When monoclinic Lu4S4TeSe (C2/m) is calculated with MACE-MPA-0+D3(BJ) (machine-learned potential), the formation energy is -1.99 eV/atom.

When monoclinic Sr2InBiO6 (C2/m) is calculated with DFT-PBEsol, the lowest optical phonon at the zone centre (negative if imaginary) is 23.75 cm⁻¹.

We ran SevenNet-l3i5 (machine-learned potential) on InNbO4 (C2/m) and found that its volume is 14.9 Å³/atom. Experiment gives InNbO4 (P2/c) a volume of 11.96 Å³/atom (diffraction).

When rhombohedral RbSnP (R3m) is calculated with hybrid DFT (HSE06), the formation energy is -0.33 eV/atom.

We ran DFT (LDA) on PtBr3I (C2/m) (remark: doubtful: it includes the strain energy of another functional's geometry) and found that its formation energy is -0.56 eV/atom.

When trigonal Nb2C (P-3m1) is calculated with MS1, the volume is 14.0 Å³/atom.

When orthorhombic Cs2AgAuTiS4 (C222) (pressurized to 0.5 GPa) is calculated with DFT (LDA), the volume is 24.9 Å³/atom.

We ran r²SCAN+SOC on orthorhombic MgScPt (Cmcm) (-3% (001) biaxial strain) and found that its density of states within about 0.2 eV of the Fermi level is 0.558 states/eV per atom, its energy relative to the unstrained cell is 19.36 meV/atom and its mean in-plane stress, positive in tension is -5.586 GPa.

When NaCaAt3 (P63/mmc) is calculated with DFT-PBEsol, the lowest optical phonon at the zone centre (negative if imaginary) is -77.96 cm⁻¹, the mean electronic relative permittivity is 4.221, the long-wavelength refractive index (mean over directions) is 2.054 and the birefringence (extraordinary less ordinary index) is -0.043.

We ran r²SCAN+D3(BJ) on trigonal Sn4GeS4Se6 (P3m1) and found that its lowest optical phonon at the zone centre (negative if imaginary) is 13.12 cm⁻¹.

When trigonal ZrCo2P2 (P-3m1) is calculated with hybrid DFT (HSE06) (remark: without LO-TO splitting), the highest zone-center phonon frequency is 421 cm-1.

When tetragonal TaVSn2 (I4mm) is calculated with HSE03, the density of states within about 0.4 eV of the Fermi level is 0.620 states/eV per atom and the highest zone-centre vibration of the computed cell is 275.1 cm⁻¹.

When tetragonal LaSnN (P4/nmm) is calculated with DFT-PBEsol, the volume is 24.4 Å³/atom.

When Zr2VAuN (P4/mmm) is calculated with DFT-PBEsol, the elastic constant C33 is 394.0 GPa, the elastic constant C44 is 73.42 GPa, the Poisson's ratio (Hill average) is 0.311, the longitudinal speed of sound in a polycrystal is 5.613 km/s, the transverse speed of sound in a polycrystal is 2.938 km/s and the elastic Debye temperature is 392.9 K.

We ran r²SCAN+rVV10 on rhombohedral GeSb2Se4 (R-3m) (pressurized to 0.5 GPa) and found that its calculated band gap is 0.21 eV.

We ran HSE06+D3(BJ) on I8BrCl3 (P1) and found that its bulk modulus is 9 GPa.